{"compound": "SnPtS4", "space_group": "P2/m", "system": "two-dimensional structure, N = 3 layers", "method": "r2SCAN+rVV10", "ionization energy [eV]": 6.24}
{"compound": "ScGa3O6", "space_group": "Cm", "method": "GGA-PBEsol", "volume [Å³/atom]": 10.6}
{"compound": "Ti3VSi2C2", "space_group": "P3m1", "system": "Va_Ti^{×} defect (site 2 of 3), 32-atom simulation cell", "method": "r²SCAN", "mean outward shift of the defect site's first shell of neighbours [Å]": 0.068, "largest shift of a host atom [Å]": 0.124}
{"compound": "Pd12ZrGe2Si3", "space_group": "P-6", "method": "PET-OMAD-S (machine-learned potential)", "shear modulus (Hill average) [GPa]": 30.84, "Young's modulus (Hill average) [GPa]": 87.10, "elastic constant C11 [GPa]": 234.2, "elastic constant C12 [GPa]": 167.4, "elastic constant C13 [GPa]": 169.4, "elastic constant C33 [GPa]": 156.7}
{"compound": "RhCoPt2", "space_group": "C2/m", "method": "GGA-PBEsol", "lattice constant a [Å]": 8.898, "lattice constant b [Å]": 2.695, "lattice constant c [Å]": 4.661, "density [g/cm³]": 16.68, "mean distance to the nearest neighbour [Å]": 2.658, "β of the conventional cell [°]": 100.3}
{"compound": "wolframite-type ScTaO4(0 1 0) surface", "space_group": "P2/c", "system": "11.3 Å thick", "method": "WC", "remark": "doubtful: it includes the strain energy of another functional's geometry", "surface energy [J/m2]": 1.01}
{"compound": "CdZn3Se2Te2", "space_group": "Cmm2", "method": "HSE06@PBE", "theoretical band gap [eV]": 1.44}
{"compound": "HfTiSi2(1 1 0) surface", "space_group": "P2_1/m", "system": "12.0 Å thick", "method": "PW91", "density of states within about 0.2 eV of the Fermi level [states/eV per atom]": 0.637}
{"compound": "Al4Sb2AsP", "space_group": "P-42m", "system": "Cd substituting for Al, 1 in 16", "method": "WC", "remark": "doubtful: it includes the strain energy of another functional's geometry", "substitution energy [eV]": 0.94}
{"compound": "WS2", "space_group": "P6_3/mmc", "system": "two-dimensional structure, thickness 1 layer", "method": "PBE+D3(BJ)", "ionization energy [eV]": 5.69, "measured": "WS2 (R3m): ionisation energy = 5.74 eV (film, 1 layer)"}
{"compound": "Hf2TiSiO8", "space_group": "Imm2", "method": "GGA-PBEsol", "density [g/cm³]": 7.221, "mean distance to the nearest neighbour [Å]": 1.878, "lattice constant a [Å]": 6.483, "lattice constant b [Å]": 6.570, "lattice constant c [Å]": 6.056, "mean distance from Si to its 6 nearest neighbours [Å]": 1.837}
{"compound": "Cd2SnO4", "space_group": "Pbam", "system": "Cu_Cd defect, substitution level 1/8", "method": "r²SCAN", "net spin moment of the cell [μB]": 1, "largest spin moment on one atom [μB]": 0.632}
{"compound": "SrCaSi(0 1 0) surface", "space_group": "Pnma", "system": "9.8 Å thick", "method": "GGA-PBE", "ionization energy [eV]": 2.01}
{"compound": "TiNbRu2", "space_group": "Fm-3m", "system": "neutral Nb vacancy, 32-atom cell, from the pure elements", "method": "GGA-PBEsol", "defect formation energy [eV]": 1.19}
{"compound": "TiBiRu2O6", "space_group": "R3", "method": "SevenNet-l3i5 (machine-learned potential)", "remark": "doubtful: it relaxed to a cell whose proportions differ from the given one's by over 8%", "volume [Å³/atom]": 11.9}
{"compound": "rock-salt CaS(0 0 1) surface", "system": "14.1 Å thick", "method": "GGA-PBE", "electron affinity [eV]": 2.41}
{"compound": "TaNbN(1 0 0) surface", "space_group": "P4/nmm", "system": "6.3 Å thick", "method": "r²SCAN", "surface energy [J/m2]": 2.61}
{"compound": "alpha-cristobalite SiO2(0 0 1) surface", "system": "7.0 Å thick", "method": "GGA-PBEsol", "mean distance to the nearest neighbour [Å]": 1.584, "distance between the film's outermost nuclei [Å]": 6.067, "shortest distance between two atoms [Å]": 1.520}
{"compound": "CaCu5-type LaCu5", "method": "GGA-PBEsol", "density [g/cm³]": 8.261, "mean distance to the nearest neighbour [Å]": 2.584, "lattice constant a [Å]": 5.105, "lattice constant c [Å]": 4.067, "mean distance from Cu to its 6 nearest neighbours [Å]": 2.520, "measured": "a = 5.186, c = 4.11 Å (D2d)"}
{"compound": "C54-TiSi2(1 0 0) surface", "system": "7.2 Å thick", "method": "DFT-LDA", "theoretical band gap [eV]": 0.00, "measured": "bulk TiSi2 (face-centred orthorhombic, Fddd): band gap = 0 eV (a metal, no gap)"}
{"compound": "Co4HfZrSi4", "space_group": "P4/mmm", "method": "PET-OMat-S (machine-learned potential)", "elastic constant C44 [GPa]": 103.8, "Poisson's ratio (Hill average)": 0.267}
{"compound": "RuCuAl4", "space_group": "R-3m", "system": "Sn_Al defect (10-fold site), substitution level 1/16", "method": "PET-OMAD-S (machine-learned potential)", "substitution energy [eV]": 0.17}
{"compound": "In3Al2P5", "space_group": "Cm", "system": "O_i^{×} defect, supercell size: 30 atoms, reference: pure elements", "method": "SevenNet-0 (machine-learned potential)", "defect formation energy [eV]": -1.80}
{"compound": "InAlSe3(10-10) surface", "space_group": "R32", "system": "7.8 Å thick", "method": "GGA-PBE", "surface energy [J/m2]": 0.05}
{"compound": "monoclinic InGaO3", "space_group": "C2/m", "method": "GGA-PBEsol", "volume [Å³/atom]": 12.3, "measured": "InGaO3 (P63/mmc): volume = 11.42 Å³/atom (diffraction)"}
{"compound": "face-centered tetragonal In", "method": "r²SCAN", "density of states within about 0.2 eV of the Fermi level [states/eV per atom]": 0.424, "mean Fermi velocity [10⁵ m/s]": 15.76}
{"compound": "WMoAl10", "space_group": "P312", "system": "Vac_Al^{×} defect (site 3 of 5), 48-atom simulation cell", "method": "GGA-PBEsol", "mean outward shift of the defect site's first shell of neighbours [Å]": -0.041, "largest shift of a host atom [Å]": 0.109}
{"compound": "L12 CuPt3", "space_group": "Pm-3m", "method": "revPBE", "transverse speed of sound in a polycrystal [km/s]": 1.816, "elastic Debye temperature [K]": 247.0}
{"compound": "Ca2WMoO8", "space_group": "C2", "method": "PBE0@PBE", "theoretical widest gap near the Fermi level [eV]": 5.815, "theoretical gap between filled and empty levels [eV]": 5.815}
{"compound": "β-MgCl2", "system": "+1% biaxial strain in the (0001) plane", "method": "HSE", "theoretical widest gap near the Fermi level [eV]": 6.590, "theoretical gap between filled and empty levels [eV]": 6.590, "measured": "unstrained MgCl2 (R-3m): band gap = 9.2 eV"}
{"compound": "half-Heusler ZrPtSn", "method": "SevenNet-l3i5+D3(BJ) (machine-learned potential)", "volume [Å³/atom]": 21.4}
{"compound": "Ti5C2N3", "space_group": "R-3m", "method": "PET-OMat-S (machine-learned potential)", "elastic constant C44 [GPa]": 179.0, "Poisson's ratio (Hill average)": 0.218, "measured": "Ti5C2N3 (alloy, Fm-3m): Poisson's ratio = 0.212 (298 K, sound velocity)"}